Computed values

Zr3SnH (Pm-3m); MACE-MPA-0 (machine-learned potential) (remark: doubtful: the cell is unstable against strain in DFT); bulk modulus K 133 GPa
monoclinic Hf2NbVN2 (Pm, monoclinic); revTPSS; DOS within ~0.2 eV of EF 0.388 states/eV per atom
monoclinic ordered Cd0.25Zn0.5Hg0.25Se0.25Te0.75 (Cm, monoclinic); DFT-LDA; lowest zone-center optical phonon frequency (negative if imaginary) 28.51 1/cm
tetragonal IrRhPt10 (I4/mmm, tetragonal), biaxially strained by +1.5% in the (001) plane; r2SCAN meta-GGA; lowest zone-center optical phonon frequency (negative if imaginary) 51.79 1/cm
YSc2InN4 (I-4m2), -0.8% biaxial strain in the (001) plane; r2SCAN meta-GGA; strain energy 2.082 meV atom⁻¹; mean in-plane stress σ∥ (positive = tensile) -3.086 GPa
tetragonal Cu2CdSnTe4 (I-42m, tetragonal), +0.75% axial strain in the [100] direction; DFT-LDA; computed band-gap energy 0.00 eV
tetragonal AlN (P42/mnm, tetragonal); r2SCAN meta-GGA; Hill shear modulus 108.2 GPa; Young's modulus E in the Hill approximation 275.0 GPa; C11 284.1 GPa; C12 152.4 GPa; C13 129.2 GPa [experiment: AlN (P63mc): shear modulus 130 GPa (polycrystal, ultrasonic), Young's modulus 310 GPa (ceramic, 99.8% purity)]
hexagonal TiCoSi (P-62m, hexagonal); r²SCAN+rVV10 (remark: doubtful: the average over energy may be far from the value at the Fermi level itself, and can even change the other way); DOS within ~0.2 eV of EF 0.654 states/eV per atom
trigonal HfWS2Te2 (P3m1, trigonal); DFT-LDA; cell volume per atom 22.1 A^3/atom
tetragonal GaAl2P2Sb (I-4m2, tetragonal), 3 GPa; r2SCAN meta-GGA; lattice parameter along the a axis 3.975 Å; unit cell dimension c 16.95 Å; density 3.812 g/cm^3; mean distance to the closest neighbouring atom 2.406 Å; minimum first-shell coordination distance d_min of Ga 2.378 Å; first-shell Ga bond distance (max.) 2.378 Å
monoclinic AuCuZn4 (C2/m, monoclinic); GGA-PBEsol; DOS within ~0.2 eV of EF 0.234 states/eV per atom; Hill shear modulus 31.56 GPa; Young's modulus E in the Hill approximation 87.35 GPa; ħω_p (directional average) 8.428 eV; (ρλ)_avg over directions 9.112 10⁻¹⁶ Ω m²; ν (Hill average) 0.384
VRh2Ir (Ama2); r2SCAN meta-GGA; resistivity ρ at 300 K 12.6 μΩ cm